{"compound": "Cd₂HgC₃N₆", "space_group": "C2/m, monoclinic", "method": "HSE06", "calculated minimum direct band gap [eV]": 2.717}
{"compound": "Mg₂HfGeO₆", "space_group": "R3, rhombohedral", "system": "uniaxial [0001] strain of +1.2%", "method": "r2SCAN", "calculated minimum direct band gap [eV]": 4.819}
{"compound": "Ga₂O₃", "space_group": "Ia-3, cubic", "method": "HSE06", "calculated minimum direct band gap [eV]": 4.381, "experiment": "Ga2O3 (β, C2/m): smallest direct gap 4.9 eV (ARPES)"}
{"compound": "ordered Sc₀.₅In₀.₂₅Ga₀.₂₅N", "space_group": "Ima2, orthorhombic", "system": "at 2.5 GPa", "method": "HSE06", "calculated minimum direct band gap [eV]": 3.171}
{"compound": "PbWO₄", "space_group": "I4₁/amd, tetragonal", "method": "GW (G0W0 from r2SCAN)", "calculated minimum direct band gap [eV]": 5.764, "experiment": "PbWO4 (I41/a): optical gap 4.3 eV (exciton peak from polarized reflectivity)"}
{"compound": "SnC", "space_group": "P6₃/mmc, hexagonal", "method": "HSEsol", "calculated minimum direct band gap [eV]": 0.686}
{"compound": "WMo₂Se₄Te₂", "space_group": "P3m1, trigonal", "system": "uniaxial [11-20] strain of +3.6%", "method": "HSE06+D3", "calculated minimum direct band gap [eV]": 0.906, "hole eff. mass (directional harmonic avg.) [m0]": 0.619, "strain energy per atom [meV atom⁻¹]": 13.35, "stress along the uniaxial loading direction (positive for tension) [GPa]": 5.234}
{"compound": "C₄H₉NO₄Se", "space_group": "Pc, monoclinic", "system": "at 3 GPa", "method": "rVV10", "calculated minimum direct band gap [eV]": 3.406}
{"compound": "C₁₂H₁₀Cl₂ZnN₂O₄", "space_group": "P-1, triclinic", "system": "uniaxial [100] strain of +1.5%", "method": "MS1", "calculated minimum direct band gap [eV]": 3.118}
{"compound": "Cs₂CaZn₂S₄", "space_group": "C2/m, monoclinic", "system": "uniaxial [010] strain of +2%", "method": "HSE06", "calculated minimum direct band gap [eV]": 3.592, "hole eff. mass (directional harmonic avg.) [m0]": 0.966, "strain energy per atom [meV atom⁻¹]": 1.928, "stress along the uniaxial loading direction (positive for tension) [GPa]": 1.127}
{"compound": "InGa4P3Sb2", "space_group": "Imm2", "system": "-0.8% uniaxial strain along [001]", "method": "HSE06", "calculated minimum direct band gap [eV]": 0.785, "strain energy per atom [meV atom⁻¹]": 0.414, "stress along the uniaxial loading direction (positive for tension) [GPa]": -0.638}
{"compound": "Ca2ZrS2Se2", "space_group": "I4/mmm", "system": "at 1 GPa", "method": "HSE06", "calculated minimum direct band gap [eV]": 0.836}
{"compound": "KAlSiO4", "space_group": "I-4", "system": "-1.5% biaxial strain in the (001) plane", "method": "HSE06", "calculated minimum direct band gap [eV]": 6.492, "optical transition energy (median) [eV]": 15.36, "strain energy per atom [meV atom⁻¹]": 2.523, "direction-averaged in-plane stress σ_ip (positive for tension) [GPa]": -1.562}
{"compound": "Ag₂TeCl₆", "space_group": "R-3, rhombohedral", "system": "biaxially strained by -0.5% in the (11-20) plane", "method": "LC-ωPBE", "calculated minimum direct band gap [eV]": 8.132}
{"compound": "marcasite FeS₂", "method": "PBE0", "calculated minimum direct band gap [eV]": 3.503}
{"compound": "rutile SnO₂", "system": "uniaxial [110] strain of -0.8%", "method": "HSE06", "calculated minimum direct band gap [eV]": 2.975, "strain energy per atom [meV atom⁻¹]": 0.909, "stress along the uniaxial loading direction (positive for tension) [GPa]": -2.991, "experiment": "SnO2 (P42/mnm): band gap 3.7 eV (n-type)"}
{"compound": "C₃H₈ClNO₄", "space_group": "P2₁/c, monoclinic", "system": "at 2 GPa", "method": "rVV10", "calculated minimum direct band gap [eV]": 5.870}
{"compound": "H₈TiN₂F₆", "space_group": "P-3m1, trigonal", "system": "at 3 GPa", "method": "DD-r2SCANH", "calculated minimum direct band gap [eV]": 10.19, "optical transition energy (median) [eV]": 18.70}
{"compound": "Mg3ZnO4", "space_group": "Pmmm", "system": "+2% biaxial strain in the (100) plane", "method": "HSE06@PBE", "calculated minimum direct band gap [eV]": 5.053}
{"compound": "Sr5N2Se2", "space_group": "C2/m", "system": "+3% biaxial strain in the (001) plane, other dimensions held", "method": "r2SCAN", "calculated minimum direct band gap [eV]": 1.136}
{"compound": "Ga4Al3As7", "space_group": "R3", "system": "at 4 GPa", "method": "vdW-DF-C09", "remark": "doubtful: the result may owe much to the strain of another method's geometry", "calculated minimum direct band gap [eV]": 1.510}
{"compound": "WS₃", "space_group": "Pbcn, orthorhombic", "method": "LDA", "calculated minimum direct band gap [eV]": 0.844}
{"compound": "Rb2SrZn2S4", "space_group": "C2/m", "method": "revM11", "calculated minimum direct band gap [eV]": 8.087}
{"compound": "BaNa₂HfSe₄", "space_group": "I-42m, tetragonal", "method": "HSE06", "calculated minimum direct band gap [eV]": 3.353}